DFT (r2SCAN) predicts that 3C-silver has a C44 of 45.67 GPa, a Poisson's ratio ν_H in the Hill approximation of 0.370, a polycrystalline longitudinal sound velocity of 3.739 km s⁻¹, a S-wave velocity of the polycrystalline material of 1.701 km s⁻¹ and an elastic Debye temperature θ_D of 220.7 K. Measurements on it find a C44 of 46.1 GPa (single crystal), a Poisson's ratio of 0.37 (polycrystal, 295 K), a longitudinal speed of sound of 3.6 km/s (approximate), a transverse speed of sound of 1.6 km/s (0.99 fine) and a Debye temperature of 220 K (approximate, rounded value).
MACE-MPA-0 (machine-learned potential) predicts that trigonal InGa3Al2Sb6 in P3m1 has a C44 of 20.35 GPa, a Poisson's ratio ν_H in the Hill approximation of 0.290, an estimated Vickers hardness (empirical correlation) of 3.563 GPa, a polycrystalline longitudinal sound velocity of 4.003 km s⁻¹, a S-wave velocity of the polycrystalline material of 2.178 km s⁻¹ and an elastic Debye temperature θ_D of 230.7 K.
DFT-PBEsol gives cubic TiN (titanium nitride) in Fm-3m (lattice fixed to that of InN) a C44 of 118.7 GPa.
GFN1-xTB (tight binding) predicts that trigonal HfSi3C4 in P3m1 (remark: doubtful: the cell is unstable against strain in DFT) has a C44 of 3.37 GPa.
Stillinger-Weber (force field) predicts that trigonal Hg6S3Se2Te in P3m1 has a C44 of 17.98 GPa, a Poisson's ratio ν_H in the Hill approximation of 0.349, a polycrystalline longitudinal sound velocity of 3.188 km s⁻¹, a S-wave velocity of the polycrystalline material of 1.537 km s⁻¹ and an elastic Debye temperature θ_D of 170.8 K.
PET-OMat-S+D3(BJ) (machine-learned potential) gives rhombohedral Ag3SbSe3 in R3c a C44 of 11.33 GPa.
SevenNet-0 (machine-learned potential) gives trigonal PdCuSn2 in P-3m1 a C44 of 30.28 GPa and a Poisson's ratio ν_H in the Hill approximation of 0.420.
PET-OMAD-S (machine-learned potential) gives trigonal Ga2CS in P3m1 a C44 of 35.80 GPa, a Poisson's ratio ν_H in the Hill approximation of 0.243, a polycrystalline longitudinal sound velocity of 5.829 km s⁻¹, a S-wave velocity of the polycrystalline material of 3.397 km s⁻¹ and an elastic Debye temperature θ_D of 447.0 K.
DFT (r2SCAN) predicts that zinc-blende ZnSe in F-43m has a C44 of 42.48 GPa, a Poisson's ratio ν_H in the Hill approximation of 0.298, a polycrystalline longitudinal sound velocity of 4.490 km s⁻¹, a S-wave velocity of the polycrystalline material of 2.410 km s⁻¹ and an elastic Debye temperature θ_D of 283.4 K. When it is measured, the C44 is 40.6 GPa (298 K), the Poisson's ratio is 0.28 (zinc blende), the longitudinal speed of sound is 4.37 km/s, the transverse speed of sound is 2.46 km/s and the Debye temperature is 273 K.
PET-OMat-S (machine-learned potential) predicts that 211 MAX phase Nb2AlC (lattice fixed to that of Nb2GaC) has a C44 of 130.1 GPa.
PET-MAD-S 1.6 (machine-learned potential) gives tetragonal TiNbC2 in P4/mmm a C44 of 145.0 GPa, a Poisson's ratio ν_H in the Hill approximation of 0.206, a polycrystalline longitudinal sound velocity of 8.751 km s⁻¹, a S-wave velocity of the polycrystalline material of 5.323 km s⁻¹ and an elastic Debye temperature θ_D of 792.6 K.
PET-OMat-S (machine-learned potential) predicts that hexagonal BaTiGa4 in P6/mmm has a C44 of 38.08 GPa, a Poisson's ratio ν_H in the Hill approximation of 0.289, a polycrystalline longitudinal sound velocity of 3.893 km s⁻¹, a S-wave velocity of the polycrystalline material of 2.122 km s⁻¹ and an elastic Debye temperature θ_D of 250.8 K.
MACE-MPA-0+D3(BJ) (machine-learned potential) predicts that WMoS2Te2 in P-6m2 has a C44 of 13.39 GPa and a Poisson's ratio ν_H in the Hill approximation of 0.215.
MACE-MPA-0+D3(BJ) (machine-learned potential) predicts that tetragonal Ba2YBiO6 in P4/mmm has a C44 of 52.97 GPa, a Poisson's ratio ν_H in the Hill approximation of 0.256, a polycrystalline longitudinal sound velocity of 5.404 km s⁻¹, a S-wave velocity of the polycrystalline material of 3.095 km s⁻¹ and an elastic Debye temperature θ_D of 404.2 K.
PET-OMAD-S+D3(BJ) (machine-learned potential) gives Ga2PAs in P3m1 (on the lattice of In2PAs) a C44 of 28.63 GPa, a Poisson's ratio ν_H in the Hill approximation of 0.023, a polycrystalline longitudinal sound velocity of 4.067 km s⁻¹, a S-wave velocity of the polycrystalline material of 2.842 km s⁻¹ and an elastic Debye temperature θ_D of 310.2 K.
Stillinger-Weber (force field) predicts that trigonal ordered Cd0.5Zn0.5Te0.875Se0.125 in P3m1 has a C44 of 19.23 GPa.
SevenNet-0 (machine-learned potential) gives RuCo2TiSi4 in R-3m a C44 of 53.61 GPa.
PET-OMat-S (machine-learned potential) gives hexagonal DyFePt4 in P-6m2 a C44 of 39.66 GPa, a Poisson's ratio ν_H in the Hill approximation of 0.352, a polycrystalline longitudinal sound velocity of 3.889 km s⁻¹, a S-wave velocity of the polycrystalline material of 1.860 km s⁻¹ and an elastic Debye temperature θ_D of 238.3 K.
PET-OMat-S+D3(BJ) (machine-learned potential) gives rhombohedral InGa4AlAs6 in R3 a C44 of 30.15 GPa, a Poisson's ratio ν_H in the Hill approximation of 0.264, an estimated Vickers hardness (empirical correlation) of 5.397 GPa, a polycrystalline longitudinal sound velocity of 4.692 km s⁻¹, a S-wave velocity of the polycrystalline material of 2.657 km s⁻¹ and an elastic Debye temperature θ_D of 305.9 K.
PET-OMat-S (machine-learned potential) gives rhombohedral CuMgSe2 in R3m a C44 of 5.83 GPa, a Poisson's ratio ν_H in the Hill approximation of 0.409, a polycrystalline longitudinal sound velocity of 3.909 km s⁻¹, a S-wave velocity of the polycrystalline material of 1.531 km s⁻¹ and an elastic Debye temperature θ_D of 179.7 K.
PET-OMat-S (machine-learned potential) predicts that rhombohedral ordered In0.875Ga0.125As0.125Sb0.875 in R3m has a C44 of 14.70 GPa, a Poisson's ratio ν_H in the Hill approximation of 0.308, an estimated Vickers hardness (empirical correlation) of 2.583 GPa, a polycrystalline longitudinal sound velocity of 3.392 km s⁻¹, a S-wave velocity of the polycrystalline material of 1.787 km s⁻¹ and an elastic Debye temperature θ_D of 182.1 K.
DFT-PBE gives face-centered cubic iridium a C44 of 257.4 GPa. When it is measured, the C44 is 256 GPa (fcc, 298 K).
PET-OMat-S (machine-learned potential) predicts that Ni4GeSi3 in R3 has a C44 of 24.55 GPa, a Poisson's ratio ν_H in the Hill approximation of 0.401, a polycrystalline longitudinal sound velocity of 5.526 km s⁻¹, a S-wave velocity of the polycrystalline material of 2.249 km s⁻¹ and an elastic Debye temperature θ_D of 332.3 K.
Stillinger-Weber (force field) predicts that Hg6ZnS7 in I-4m2 has a C44 of 22.68 GPa.
SevenNet-0 (machine-learned potential) gives RuCoNiGe6 in P3m1 a C44 of 5.93 GPa.
SevenNet-l3i5 (machine-learned potential) gives rhombohedral YAlO3 (yttrium orthoaluminate) in R3 a C44 of 57.64 GPa, a Poisson's ratio ν_H in the Hill approximation of 0.277, a polycrystalline longitudinal sound velocity of 7.117 km s⁻¹, a S-wave velocity of the polycrystalline material of 3.952 km s⁻¹ and an elastic Debye temperature θ_D of 565.8 K. As measured, YAlO3 (Pnma) has a longitudinal speed of sound of 8.13 km/s (at room temperature, from the elastic moduli and density). As measured, YAlO3 (perovskite structure, Pnma) has a transverse speed of sound of 4.57 km/s (polycrystal).
Stillinger-Weber (force field) gives Cd3ZnSSe3 in R3m a C44 of 31.16 GPa, a Poisson's ratio ν_H in the Hill approximation of 0.264, a polycrystalline longitudinal sound velocity of 4.372 km s⁻¹, a S-wave velocity of the polycrystalline material of 2.478 km s⁻¹ and an elastic Debye temperature θ_D of 278.1 K.
GFN1-xTB (tight binding) gives trigonal Ga2Al4NAs5 in P3m1 a C44 of 20.44 GPa.
SevenNet-0 (machine-learned potential) predicts that rhombohedral Zr2NSe in R-3m has a C44 of 61.53 GPa, a Poisson's ratio ν_H in the Hill approximation of 0.324, a polycrystalline longitudinal sound velocity of 5.820 km s⁻¹, a S-wave velocity of the polycrystalline material of 2.970 km s⁻¹ and an elastic Debye temperature θ_D of 390.9 K.
GFN1-xTB (tight binding) gives trigonal ordered Ga0.5Al0.5As in P3m1 a C44 of 23.82 GPa, a Poisson's ratio ν_H in the Hill approximation of 0.293, an estimated Vickers hardness (empirical correlation) of 4.442 GPa, a polycrystalline longitudinal sound velocity of 4.735 km s⁻¹, a S-wave velocity of the polycrystalline material of 2.560 km s⁻¹ and an elastic Debye temperature θ_D of 300.0 K.
DFT-PBEsol gives γ′-tetranickel nitride a C44 of 46.82 GPa, a maximum local spin moment of 0.654 Bohr magnetons, a Poisson's ratio ν_H in the Hill approximation of 0.361, a polycrystalline longitudinal sound velocity of 6.312 km s⁻¹, a S-wave velocity of the polycrystalline material of 2.942 km s⁻¹ and an elastic Debye temperature θ_D of 459.2 K.
PET-OMat-S (machine-learned potential) predicts that wurtzite CdS in P63mc has a C44 of 15.58 GPa, a Poisson's ratio ν_H in the Hill approximation of 0.352, a polycrystalline longitudinal sound velocity of 4.080 km s⁻¹, a S-wave velocity of the polycrystalline material of 1.951 km s⁻¹ and an elastic Debye temperature θ_D of 220.0 K. In the lab, it shows a C44 of 14.7 GPa (hexagonal, single crystal, 293 K, ultrasonic), a Poisson's ratio of 0.364 (isotropic average of measured elastic constants), a longitudinal speed of sound of 4.5 km/s (single crystal, 300 K, piezoelectrically active mode), a transverse speed of sound of 1800 m/s (hexagonal, point group 6mm, single crystal, shear mode) and a Debye temperature of 215 K (from elastic constants, low-temperature limit, T = 0).